First-principles data

[SevenNet-0 (machine-learned potential)] CoMn8 (I4/mmm, No. 139) (remark: not the ground state): volume per atom = 10.8 Å³ per atom
[DFT (PBEsol)] HfAgScSe4 (Imma, No. 74): volume per atom = 24.2 Å³ per atom
[DFT (PBEsol)] CoNbGe (Pnma, No. 62): volume per atom = 13.7 Å³ per atom
[DFT (PBEsol)] SnZr4PN2 (P-6m2, No. 187): volume per atom = 15.9 Å³ per atom
[PET-OMat-S (machine-learned potential)] Hg2Zn2SeTe3 (Cm, No. 8): volume per atom = 31.7 Å³ per atom
[AM05] BaPdSeS (P21/m): volume per atom = 26.6 Å³ per atom
[DFT (PBEsol)] Sc5ZrRh6 (Cmmm): volume per atom = 16.4 Å³ per atom
[hybrid DFT (HSE06)] RuB (P-6m2, No. 187): volume per atom = 9.9 Å³ per atom
[MACE-MPA-0+D3(BJ) (machine-learned potential)] Li2H6S3O (Cm, No. 8): volume per atom = 13.1 Å³ per atom
[DFT (PBEsol)] ScNbCo2 (P4/mmm): volume per atom = 14.4 Å³ per atom
[DFT (r2SCAN)] NbScO4 (C2/m, No. 12): volume per atom = 13.7 Å³ per atom
[PBEsol+U+D3(BJ)] α-UNa2O4: volume per atom = 13.3 Å³ per atom [expt.: UNa2O4 (Pccn): volume = 14.49 Å³/atom (diffraction)]
[PET-OMat-S (machine-learned potential)] Ni3Pt (R-3m, No. 166): volume per atom = 12.3 Å³ per atom
[HSE06+D3] HgTeSe2 (C2/m): volume per atom = 27.9 Å³ per atom
[r²SCAN0] Ag2ZnSnS4 (I-42m): volume per atom = 22.8 Å³ per atom
[DFT (PBEsol)] Fe3V (Fmmm, No. 69) (remark: doubtful): volume per atom = 11.3 Å³ per atom
[DFT (PBEsol)] Al6Ag6Y2La (Fmmm, No. 69): volume per atom = 20.0 Å³ per atom
[MACE-MPA-0 (machine-learned potential)] V4Fe3CoPt2Ni6 (C2): volume per atom = 12.2 Å³ per atom
[DFT (PBEsol)] SnFe3Ge (R-3m, No. 166): volume per atom = 14.4 Å³ per atom
[r²SCAN+rVV10] Pd2TeSeO6 (Cm, No. 8): volume per atom = 14.4 Å³ per atom
[PET-OMat-S (machine-learned potential)] MnK2I6 (Fm-3m, No. 225): volume per atom = 40.6 Å³ per atom
[DFT (r2SCAN)] VTaTi2O8 (Imm2, No. 44): volume per atom = 10.7 Å³ per atom
[PET-OMat-S (machine-learned potential)] RhAg6Au2 (Immm): volume per atom = 17.4 Å³ per atom
[DFT-LDA] AgMgF4 (P21/c, No. 14): volume per atom = 11.4 Å³ per atom